When ordered W₀.₅Mo₀.₅SiC₂ (space group P3m1) is calculated with PBEsol, the unit cell dimension a is 3.087 Å and the unit cell dimension c is 11.02 Å.

We ran PBEsol on As substituting for Se in FeSe (iron(II) selenide) (space group P6₃/mmc) (with 12.5% arsenic) and found that its unit cell dimension a is 3.695 Å, its unit cell dimension c is 4.869 Å, its ⟨d_NN⟩ (dopant site, 6-fold coordination) is 2.441 Å and its lattice volume change on a per-atom basis is -1.646 %.

We ran PBEsol on Pt substituting for Fe in B2 TiFe (1 of 16 replaced) and found that its unit cell dimension a is 2.928 Å, its ⟨d_NN⟩ (dopant site, 8-fold coordination) is 2.611 Å and its lattice volume change on a per-atom basis is 1.596 %.

When Ga substituting for Zn (site 4 of 6) in Zn6S5Se (space group P3m1) (1 in 18) is calculated with PBE, the unit cell dimension a is 3.895 Å, the unit cell dimension c is 19.12 Å, the ⟨d_NN⟩ (dopant site, 4-fold coordination) is 2.505 Å and the lattice volume change on a per-atom basis is 1.306 %.

When Si₂CO₆ (space group C2) is calculated with PBEsol, the unit cell dimension a is 7.562 Å, the lattice parameter b is 4.833 Å and the unit cell dimension c is 5.084 Å.

When Hf₂ZrS₆ (space group R-3) is calculated with PBE+D3(BJ), the unit cell dimension a is 6.260 Å, the unit cell dimension c is 17.23 Å, the mass per unit volume is 5.458 g/cm^3, the average nearest-neighbor distance is 2.543 Å and the mean interlayer distance is 5.742 Å.

We ran rev-vdW-DF2 on Bi₂CoAlO₆ (space group Pmm2) (remark: not the ground state) and found that its unit cell dimension a is 3.682 Å, its lattice parameter b is 7.380 Å and its unit cell dimension c is 4.687 Å.

We ran PBEsol on ordered Sn₀.₅Si₀.₅O₂ (space group C2) and found that its unit cell dimension a is 9.040 Å, its lattice parameter b is 5.212 Å, its unit cell dimension c is 9.089 Å, its mass per unit volume is 3.271 g/cm^3, its average nearest-neighbor distance is 1.756 Å and its β (conventional cell) is 91.70 deg.

When Sn substituting for Sb in ScGe₂SbTe₅ (space group P3m1) (1 of 4 replaced) is calculated with rev-vdW-DF2, the unit cell dimension a is 4.197 Å, the unit cell dimension c is 17.20 Å, the ⟨d_NN⟩ (dopant site, 6-fold coordination) is 3.148 Å and the lattice volume change on a per-atom basis is 0.027 %.

We ran PBE+D3(BJ) on Zn substituting for Cd in PbCdTe₂ (space group R3m) (1 of 7 replaced) and found that its unit cell dimension a is 4.514 Å, its unit cell dimension c is 24.93 Å, its ⟨d_NN⟩ (dopant site, 4-fold coordination) is 2.649 Å and its lattice volume change on a per-atom basis is -1.369 %.

We ran LDA on Ge7Si (space group R3) and found that its unit cell dimension a is 9.661 Å and its unit cell dimension c is 5.944 Å.

When Cu substituting for Pt in Li₂PtH₄ (space group I4/mmm) (1 of 4 replaced) is calculated with PBEsol, the unit cell dimension a is 4.719 Å, the unit cell dimension c is 5.651 Å, the ⟨d_NN⟩ (dopant site, 4-fold coordination) is 1.559 Å and the lattice volume change on a per-atom basis is -2.780 %.

We ran r2SCAN on Zn substituting for Li in LiAuS (space group Fddd) (1 of 8 replaced) and found that its unit cell dimension a is 8.784 Å, its lattice parameter b is 9.229 Å, its unit cell dimension c is 11.24 Å, its ⟨d_NN⟩ (dopant site, 4-fold coordination) is 2.382 Å and its lattice volume change on a per-atom basis is -0.381 %.

We ran PBE+D3(BJ) on Ga₃Te₂Se (space group Cm) and found that its unit cell dimension a is 16.96 Å, its lattice parameter b is 4.010 Å, its unit cell dimension c is 10.22 Å, its mass per unit volume is 5.346 g/cm^3, its average nearest-neighbor distance is 2.522 Å and its β (conventional cell) is 103.7 deg.

When ordered Si₀.₅Ge₀.₂₅Sn₀.₂₅ (space group R3m) is calculated with r2SCAN, the unit cell dimension a is 4.090 Å, the unit cell dimension c is 20.10 Å, the mass per unit volume is 4.234 g/cm^3, the average nearest-neighbor distance is 2.457 Å and the d_min (non-H atoms only) is 2.403 Å.

We ran PBE on In₂AlPAs₂ (space group Cm) and found that its unit cell dimension a is 13.92 Å, its lattice parameter b is 4.212 Å and its unit cell dimension c is 5.954 Å.

We ran PBE+D3(BJ) on tetradymite-type Sb2SeTe2 (space group R-3m) and found that its unit cell dimension a is 4.190 Å and its unit cell dimension c is 29.23 Å. Measurements on it find a = 4.178, c = 29.896 Å (rhombohedral tetradymite, 300 K, hexagonal setting, powder XRD).

When Sn substituting for As (next to 4 Ga) in ordered In₀.₂₅Ga₀.₇₅As₀.₅Sb₀.₅ (space group P3m1) (12.5% Sn doping, +1.6% biaxial strain in the (0001) plane) is calculated with PBE, the unit cell dimension a is 4.360 Å, the unit cell dimension c is 14.27 Å, the ⟨d_NN⟩ (dopant site, 4-fold coordination) is 2.666 Å and the lattice volume change on a per-atom basis is 0.817 %.

We ran PBEsol on 4H-germanium and found that its unit cell dimension a is 4.016 Å, its unit cell dimension c is 13.16 Å, its mass per unit volume is 5.248 g/cm^3, its average nearest-neighbor distance is 2.457 Å and its d_min (non-H atoms only) is 2.454 Å. Experimentally, it has a = 3.99, c = 13.107 Å (4-layer polytype, powder X-ray diffraction refinement). Experimentally, Ge (cubic, Fd-3m) has a density of 5.323 g/cm³ (298 K).

We ran PBEsol on As substituting for Si (site 8 of 10) in ordered Sn₀.₂₅Ge₀.₁₂₅Si₀.₆₂₅ (space group Cm) (1 of 30 replaced) and found that its unit cell dimension a is 7.061 Å, its lattice parameter b is 4.077 Å, its unit cell dimension c is 26.60 Å, its ⟨d_NN⟩ (dopant site, 4-fold coordination) is 2.574 Å and its lattice volume change on a per-atom basis is 0.593 %.

We ran PBEsol on Pt₃CuAl₈ (space group Cmmm) and found that its unit cell dimension a is 8.306 Å, its lattice parameter b is 11.74 Å and its unit cell dimension c is 4.142 Å.

When V₂CO (space group R-3m) is calculated with LDA, the unit cell dimension a is 2.901 Å, the unit cell dimension c is 14.43 Å, the mass per unit volume is 6.152 g/cm^3, the average nearest-neighbor distance is 2.016 Å and the separation of the closest pair of atoms is 1.964 Å.

We ran PBE on B substituting for Si (site 2 of 4) in Si₆CGe₅ (space group Pmm2) (1 of 12 replaced) and found that its unit cell dimension a is 3.895 Å, its lattice parameter b is 11.43 Å, its unit cell dimension c is 5.252 Å, its ⟨d_NN⟩ (dopant site, 4-fold coordination) is 1.989 Å and its lattice volume change on a per-atom basis is -1.225 %.

We ran PBE on Sn substituting for Al (6-fold site) in Sc₃YAl₂N₆ (space group C2) (1 of 6 replaced) and found that its unit cell dimension a is 5.447 Å, its lattice parameter b is 9.698 Å, its unit cell dimension c is 5.442 Å, its ⟨d_NN⟩ (dopant site, 6-fold coordination) is 2.259 Å and its lattice volume change on a per-atom basis is 0.940 %.

When Cd₆SSe₄Te (space group P3m1) is calculated with PBE, the unit cell dimension a is 4.399 Å and the unit cell dimension c is 21.58 Å.

When Nb substituting for Cr in HfCr₃N₄ (space group Pm-3m) (1 of 12 replaced) is calculated with PBEsol (remark: not the ground state), the unit cell dimension a is 4.263 Å, the ⟨d_NN⟩ (dopant site, 6-fold coordination) is 2.193 Å and the lattice volume change on a per-atom basis is 0.864 %.

We ran LDA on Hg substituting for Al in Sc3InAlN5 (space group R3m) (1 in 4) and found that its unit cell dimension a is 3.159 Å, its unit cell dimension c is 37.91 Å, its ⟨d_NN⟩ (dopant site, 6-fold coordination) is 2.301 Å and its lattice volume change on a per-atom basis is 2.490 %.

When ordered Mg₀.₅Zn₀.₅O (space group Pmn2₁) is calculated with PBEsol, the unit cell dimension a is 3.269 Å, the lattice parameter b is 5.607 Å, the unit cell dimension c is 5.175 Å, the mass per unit volume is 4.260 g/cm^3, the average nearest-neighbor distance is 1.969 Å and the separation of the closest pair of atoms is 1.967 Å.

When Zr substituting for Nb in C11b NbSi2 (space group I4/mmm) (1 in 9) is calculated with PBEsol, the unit cell dimension a is 3.264 Å, the unit cell dimension c is 8.261 Å, the ⟨d_NN⟩ (dopant site, 10-fold coordination) is 2.758 Å and the lattice volume change on a per-atom basis is 1.376 %.

We ran r2SCAN on As substituting for P (site 2 of 6) in InGaP2 (space group Cm) (1 in 18) and found that its unit cell dimension a is 13.53 Å, its lattice parameter b is 3.996 Å, its unit cell dimension c is 11.46 Å, its ⟨d_NN⟩ (dopant site, 4-fold coordination) is 2.452 Å and its lattice volume change on a per-atom basis is 0.679 %.

We ran PBEsol on Ni₂TlSe₂ (space group I4/mmm) and found that its unit cell dimension a is 3.809 Å, its unit cell dimension c is 13.16 Å, its mass per unit volume is 8.344 g/cm^3, its average nearest-neighbor distance is 2.534 Å and its separation of the closest pair of atoms is 2.339 Å. When it is measured, a = 3.87, c = 13.43 Å (ThCr2Si2-type tetragonal, 300 K, powder XRD).

When As substituting for S (site 3 of 5) in ordered Hg₀.₂Zn₀.₈S (space group Cm) (1 of 15 replaced) is calculated with PBEsol, the unit cell dimension a is 6.655 Å, the lattice parameter b is 3.842 Å, the unit cell dimension c is 16.19 Å, the ⟨d_NN⟩ (dopant site, 4-fold coordination) is 2.482 Å and the lattice volume change on a per-atom basis is 0.675 %.